Simulation summary

| crystal | symmetry | system | theory | remark | theoretical bandgap energy [eV] | experimental value |
|---|---|---|---|---|---|---|
| Al2NP | P3m1, trigonal | - | rSCAN | - | 0.00 | - |
| collapsed tetragonal CaFe2As2 | I4/mmm | (100) surface, 7.9 Å film | optB88-vdW | doubtful | 0.00 | - |
| wurtzite GaP | P63mc | (11-20) surface, 3.9 Å film | HSE06@PBE | - | 2.75 | GaP (wurtzite, P63mc): band gap 2.13 eV (nanostructure, 4 K) |
| Sn5Sb | Cm | (010) surface, 12.1 Å film | PBE | - | 0.00 | - |
| beta-Mn2V2O7 | C2/m, monoclinic | - | HSE06 | not the ground state | 1.38 | band gap 1.75 eV (beta, monoclinic thortveitite-like, powder, UV-vis diffuse reflectance) |
| RbAsF6 | R-3 | (11-20) surface, 7.6 Å film | HSE06@PBE | - | 8.23 | - |
| marcasite-type FeP2 | Pnnm | - | PBE | - | 0.41 | band gap 0.37 eV |
| (110)-oriented Nb4CrN5 surface | I4/mmm, tetragonal | 8.6 Å thick layer | HSE03 | not the ground state | 0.00 | - |
| (110)-oriented SiGeO4 surface | C2221, orthorhombic | 15.0 Å thick layer | HSE06 | - | 5.90 | - |
| In2GaP3 | Imm2, orthorhombic | - | HSE06@PBE | - | 1.55 | - |
| NbSi2 | - | (0001) film, slab thickness of about 9 Å | PBE | - | 0.00 | - |
| (110)-oriented InGa2P3 surface | Cmc21, orthorhombic | 11.6 Å thick layer | PBEsol | - | 1.47 | - |
| ScTiAl2O6 | R3, rhombohedral | - | PBEsol | - | 0.00 | - |
| Bi4SSeTe4 | C2/m, monoclinic | sheet, 1 layer thick | LDA | - | 0.93 | - |
| (001)-oriented MoGe surface | P213, cubic | 7.4 Å thick layer | PBEsol | - | 0.00 | - |
| Sc3GaN4 | I4/mmm, tetragonal | - | LDA | - | 0.47 | - |
| (001)-oriented InGaBi2 surface | P-4m2, tetragonal | 14.2 Å thick layer | PBEsol | - | 0.00 | - |
| (10-10)-oriented wurtzite InSb surface | - | 15.9 Å thick layer | r2SCAN | - | 0.73 | bulk InSb (sphalerite, F-43m): band gap 0.18 eV (at Γ) |
| In2GaN3 | Cm, monoclinic | - | PBE | doubtful: the gap is so narrow that the bands may be crossed or inverted | 0.09 | - |
| HfZrTaS6 | Cm | sheet, 1 layer | PBEsol | - | 0.00 | - |
| Li2Mg2AsP | P-4m2, tetragonal | - | GW (G0W0@PBE) | - | 1.98 | - |
| (100)-oriented ε-Au3In surface | - | 4.7 Å thick layer | PW91 | - | 0.00 | - |
| (110)-oriented rock-salt LaSe surface | - | 8.5 Å thick layer | r2SCAN | - | 0.00 | bulk LaSe (NaCl type, Fm-3m): band gap 0 eV (a metal, no gap) |
| HfPbSi2O8 | Cmm2, orthorhombic | - | HSEsol | - | 2.30 | - |
| (11-20)-oriented Nb2CO surface | P-6m2, hexagonal | 7.5 Å thick layer | PBE | - | 0.00 | - |
| (101)-oriented tetragonal GeO2 surface | - | 7.3 Å thick layer | LDA | - | 1.59 | bulk GeO2 (rutile, P42/mnm): band gap 4.68 eV (10 K, optical absorption) |
| (100)-oriented Ga3P2As surface | I-4m2, tetragonal | 3.9 Å thick layer | PBE | - | 1.76 | - |
| MgCdSe2 | R3m, rhombohedral | - | HSE06@PBE | - | 2.14 | - |
| (110)-oriented chalcopyrite CuGaSe2 surface | I-42d, tetragonal | 17.7 Å thick layer | HSE06 | - | 1.81 | bulk CuGaSe2 (I-42d): band gap 1.6 eV |
| Ta2CS | R-3m | (11-20) surface, 14.6 Å film | r2SCAN | - | 0.00 | - |
| ScAl3O6 | P-3m1, trigonal | - | HSE06 | - | 5.78 | - |
| Sn2NBr | Pmn21, orthorhombic | - | PBE0@PBE | - | 1.22 | - |